DFT results

Crystal & Space group & System & Theory & Remark & Result & experiment \\
\hline
2H-CuInO2 & P63/mmc & under +3.6% shear between [11-20] and [0001] & PET-OMAD-S (machine-learned potential) & without LO-TO splitting & ω_max(Γ) 706 cm⁻¹ & unstrained CuInO2 (3-layer polytype, R-3m): highest zone-centre phonon = 678 cm⁻¹ (powder, Raman) \\
GeBiSb3Se7 & P3m1 & - & r2SCAN & doubtful: it includes the strain energy of another functional's geometry & formation energy per atom -0.28 eV atom⁻¹ & - \\
Hf4CN & I-4m2 & biaxially strained by -2.25% in the (001) plane & PBEsol & doubtful & strain-induced change in total energy 23.28 meV atom⁻¹ & - \\
ferroelectric LiNbO3 & R3c & -3% biaxial strain in the (11-20) plane & PET-OMat-S (machine-learned potential) & - & volume 10.6 Å³/atom & unstrained LiNbO3 (R3c): volume = 10.55 Å³/atom (diffraction) \\
CuInW2O8 & P2 & - & PBE & - & elastic-constant Debye temperature TD 348.2 K & - \\
CoAl & Pmm2 & -2.25% uniaxial deformation along [001] & PBE & - & longest Al bond length in the first coordination shell 3.197 angstrom & - \\
PtCu & C2 & - & MEAM (force field) & - & relative energy vs. R-3m ordering -29.18 meV atom⁻¹ & - \\
α-Mg3Bi2 & P-3m1 & - & PW91 & - & wavenumber of the lowest-lying optical phonon at the Brillouin zone centre (negative if imaginary) 49.45 cm⁻¹ & - \\
TaWC2 & P-3m1 & - & PBEsol & - & ρ_calc 14.81 g/cm^3; mean NN distance 2.216 angstrom; unit-cell edge length a 2.975 angstrom; lattice parameter c 5.688 angstrom; W-site bond length averaged over the 6 nearest neighbours 2.202 angstrom & - \\
Cd2Sn2SSe3 & R3m & - & LDA & - & wavenumber of the lowest-lying optical phonon at the Brillouin zone centre (negative if imaginary) 46.61 cm⁻¹ & - \\
Cs2PbF6 & Fm-3m & with the lattice vectors of Cs2GeF6 & PBE & - & theoretical electronic band gap 3.74 eV & - \\
MnNiZn2Te4 & Pmm2 & - & TASK & - & highest spin moment of any atom 4.442 Bohr magnetons & - \\
Li3In2CoO6 & C2/m & - & LDA & doubtful & average electron effective mass 2.22 m₀ & - \\
Pd4GeSi3 & Pm & biaxially strained by -1% in the (010) plane & SevenNet-l3i5 (machine-learned potential) & - & volume 15.5 Å³/atom & - \\
Pb2ZrTiO6 & Pmm2 & -2.25% biaxial strain in the (100) plane & SevenNet-0 (machine-learned potential) & - & strain-induced change in total energy 8.208 meV atom⁻¹; average in-plane stress (tensile positive) -4.570 GPa & - \\
La2YAlO6 & R-3 & - & PBE & - & ρ_calc 6.108 g/cm^3; mean NN distance 2.068 angstrom; unit-cell edge length a 5.795 angstrom; lattice parameter c 13.73 angstrom; Y-site bond length averaged over the 6 nearest neighbours 2.234 angstrom & - \\
LiNaTa2O6 & R3 & - & SevenNet-0+D3(BJ) (machine-learned potential) & without LO-TO splitting & ω_max(Γ) 918 cm⁻¹ & - \\
In3Sn & Pmmn & - & PBE & - & D(E) averaged from about 0.2 eV below to about 0.2 eV above EF 0.512 states/eV per atom & - \\
Mg2GaAl3O8 & Cm & +1.5% uniaxial deformation along [010] & PBEsol & - & unit-cell edge length a 16.85 angstrom; b lattice parameter 3.160 angstrom; lattice parameter c 5.346 angstrom; ρ_calc 3.843 g/cm^3; mean NN distance 1.903 angstrom; shortest Al–X distance (X in the first shell) 1.762 angstrom & - \\
SrSnI2 & P-3m1 & - & SevenNet-l3i5 (machine-learned potential) & - & volume 47.9 Å³/atom & - \\
ZrCo3P2 & P6/mmm & - & PET-OMat-S (machine-learned potential) & - & wavenumber of the lowest-lying optical phonon at the Brillouin zone centre (negative if imaginary) 81.09 cm⁻¹ & - \\
KLiNb2O6 & R3 & - & PBE & - & theoretical Eg^dir 2.701 eV & - \\
SrCaCu2Se4 & P4/mmm & biaxially strained by -2.25% in the (100) plane & PBE & - & theoretical electronic band gap 0.00 eV & - \\
AlP & R-3m & on the lattice of GaP & PBE0@PBE & - & theoretical electronic band gap 1.79 eV & unstrained AlP (F-43m): band gap = 2.42 eV (298 K) \\